Poisson's ratio: theory against experiment

CoF2 (P42/mnm). Calculations give 0.356 with PBE, 0.376 with r²SCAN+U and 0.37 with HSE06. In the lab it is 0.347 (rutile, 298 K, Hill average from single-crystal elastic constants, ultrasonic pulse).

hcp Er. Calculations give 0.227 with PBEsol, 0.21 with r2SCAN and 0.245 with LDA. Measurements give 0.238 (hcp).

rock-salt NaBr (Fm-3m). Calculations give 0.247 with r2SCAN, 0.252 with PBE0 and 0.257 with PBE. Measurements give 0.264 (isotropic average of measured elastic constants), 0.25 (polycrystal, 298 K), 0.26 (cubic, 293 K, polycrystal average from single-crystal data) and 0.267 (rock salt, 300 K, Hill average of single-crystal constants, ultrasonic pulse).

Ni3ZnB2 (C2/m). Calculations give 0.31 with r2SCAN. In the lab it is 0.29 (ceramic, resonant ultrasound spectroscopy).